DFT results

Task: estimate the LAK result for cubic ThO2 [Fm-3m] (strained +3.6% in shear between [001] and [110]).
Answer: E_strained − E_unstrained 4.143 meV/atom and τ_shear 2.446 GPa

In the lab, HfSi (Pnma) shows a = 6.889, b = 3.772, c = 5.223 Å (diffraction, on the paper's own axes). In the lab, unstrained HfSi (Pnma) shows a density of 10.28 g/cm³ (X-ray).
Task: estimate the DFT-r2SCAN result for FeB-type HfSi (+2% uniaxial strain parallel to [100]).
Answer: a-axis length 6.999 Å, b-axis length 3.740 Å, c-axis length 5.205 Å, ρ 10.07 g/cm^3, average nearest-neighbor distance ⟨d_NN⟩ 2.570 Å and shortest Hf–neighbor distance in the first coordination shell 2.694 Å

Task: estimate the PBE+D3(BJ) result for TaWS3Se [P3m1].
Answer: volume per atom 18.7 Å^3/atom

As measured, Al (Fm-3m) has a volume of 16.60 Å³/atom (diffraction).
Q: What does DFT-PBEsol give for fcc Al?
A: The volume per atom is 16.2 Å^3/atom.

Task: estimate the DFT-PBEsol result for tetragonal YAlO3 [I4/mcm].
Answer: calculated minimum direct band gap 3.626 eV

Q: What does WC give for tetragonal NiCu [I4_1/amd] (ε_biax = +0.75% in the (001) plane)?
A: The N(E_F) is 1.024 states/eV per atom and the mean Fermi velocity ⟨v_F⟩ is 1.957 10⁵ m/s.

Task: estimate the GFN1-xTB (tight binding) result for tetragonal ordered Ge0.75Si0.25 [P-4m2] (+1.5% uniaxial strain parallel to [100]) (remark: doubtful: the gap is so narrow that the bands may be crossed or inverted).
Answer: calculated electronic band gap 0.13 eV

Task: estimate the DFT-PBEsol result for trigonal ordered ZnS0.75Se0.25 [P3m1] (-1% uniaxial strain parallel to [11-20]).
Answer: average lateral strain 0.297 %